| Compound | Symmetry | System | Theory | Remark | Result | measured |
|---|---|---|---|---|---|---|
| beta-B3Si | - | - | HSE06 | - | calculated Eg 2.2 eV | band gap = 2.0 eV (diffuse reflectance) |
| Si9O4N6 | Cm | - | r²SCAN | - | magnetic moment per atom 0.0 μB/atom | - |
| scheelite-type O4ScV | I4_1/a | - | r²SCAN | - | heat of formation -3.1 eV per atom | - |
| Cd5Ge2N10Sn3 | Pna2_1 | - | HSE06 | - | calculated minimum direct band gap 1.31 eV; calculated energy gap including spin-orbit interaction 1.31 eV | - |
| Co9I25Ni4PdSi13Y26 | R3 | - | r²SCAN | - | shear modulus G 13 GPa; E-modulus 33 GPa | - |
| Y10HfN12 | Cm | - | r²SCAN | - | density 6.28 g/cm³; energy relative to the most stable decomposition products 63 meV/atom; cohesive energy 6.40 eV per atom | - |
| B5CNa | P4mm | - | the study of doping limits (r2SCAN, against HSE06's band edges) | - | p-type pinning energy relative to the VBM -1.06 eV; EC − EF at the n-type doping limit 0.66 eV; lower of the two doping limits, each measured into the gap from its band edge -1.06 eV | - |
| AsGaPt5 | P4/mmm | - | r²SCAN | - | density 16.88 g/cm³; energy relative to the most stable decomposition products 20 meV/atom; cohesive energy 5.26 eV per atom; N(EF) 0.16 per eV per atom | - |
| RbSc21Se30 | C2/m | face: (1 5 4) | r²SCAN | - | A({154})/A_total from the Wulff construction 16 % | - |
| Ba2Bi2FIn | P2_12_12_1 | - | r2SCAN+rVV10 | - | magnetic moment per atom 0.0 μB/atom | - |
| Ag3GaPt3(0001) | P-6m2 | sites: 1 | RPA, on RPBE's structures | - | adsorption energy ΔE_ads of O at the random-phase approximation (RPA) level 1.44 eV; RPA adsorption energy of OH 0.58 eV; E_ads(O) − E_ads(OH) (RPA) 0.86 eV | - |
| K2O3Ti(110) | Cc | - | r²SCAN | may be polar | specific surface energy 0.5 J m⁻² | - |
| Rh7W | Fm-3m | - | r²SCAN | - | density 13.51 g/cm³; energy relative to the most stable decomposition products 54 meV/atom; cohesive energy 5.85 eV per atom; N(EF) 0.87 per eV per atom | - |
| GaAlTe2 | Cmc21 | no spin | r2SCAN+rVV10 | - | density 4.69 g/cm³; cohesive energy 3.38 eV per atom | - |
| IrPRuSi | P2_1/c | - | r²SCAN | - | heat of formation -0.6 eV per atom | - |
| B2C14CsLi | P-6m2 | - | r²SCAN | - | density 2.52 g/cm³; cohesive energy 6.85 eV per atom | - |